* NaBiS2 (sodium bismuth disulfide), (11-20) film, approximately 8 Å thick, {110} in cubic notation, with antimony replacing the outermost bismuth: hybrid DFT (HSE06) calculated energy gap 2.40 eV
* InGaO3 (space group R3c): DFT (r2SCAN) calculated energy gap 2.44 eV [experimental value: InGaO3 (β-Ga2O3 type, C2/m): band gap = 3.3 eV (approximate)]
* Al4Ti(100) (space group #12), 3.6 Å thick film: DFT-PBE calculated energy gap 0.00 eV
* HfGa2-type Al2Ti(001), 6.0 Å thick film: DFT-PBE calculated energy gap 0.00 eV
* InGaSb2 (space group P3m1), (11-20) surface, 4.5 Å film: DFT-PBE calculated energy gap 1.34 eV [experimental value: bulk Ga0.5In0.5Sb (alloy, F-43m): band gap = 0.34 eV]
* tetradymite-type Sb2SeTe2, sheet, number of layers: 1: r2SCAN+D3(BJ) calculated energy gap 0.89 eV [experimental value: bulk Sb2SeTe2 (R-3m): band gap = 0.34 eV (296 K, optical transmission)]
* ordered GaTe0.5Se0.5, sheet: HSEsol calculated energy gap 1.94 eV
* YOI (yttrium oxide iodide) (space group #129): PBE0@PBE calculated energy gap 5.23 eV
* InCsI2 (space group #164): DFT-PBEsol calculated energy gap 2.24 eV
* trigonal tellurium(0001), 6.0 Å thick film: rSCAN calculated energy gap 0.48 eV [experimental value: bulk Te (P3121): band gap = 0.33 eV (0 K)]
* ordered InTe0.5Se0.25S0.25 (space group #6), sheet, number of layers: 1: revPBE+D3(BJ) calculated energy gap 1.64 eV
* NbPSe(100) (space group #71), 3.4 Å thick film: DFT-PBE calculated energy gap 0.00 eV
* TeO3 (tellurium(VI) oxide) (space group #62), (100) slab, 13.2 Å thick film: DFT-PBE calculated energy gap 0.41 eV [experimental value: bulk TeO3 (R-3c): optical gap = 3.1 eV (at an unstated temperature, by diffuse reflectance)]
* ordered Ba0.5Sr0.5MnO3 (space group #187): hybrid DFT (HSE06) (remark: not the ground state) calculated energy gap 2.66 eV
* SnGe3S8 (space group I-42m): r2SCAN+D3(BJ)-ATM calculated energy gap 1.37 eV
* WC-type vanadium(III) nitride: RPBE calculated energy gap 0.00 eV [experimental value: VN (NaCl type, Fm-3m): band gap = 0 eV (a metal, no gap)]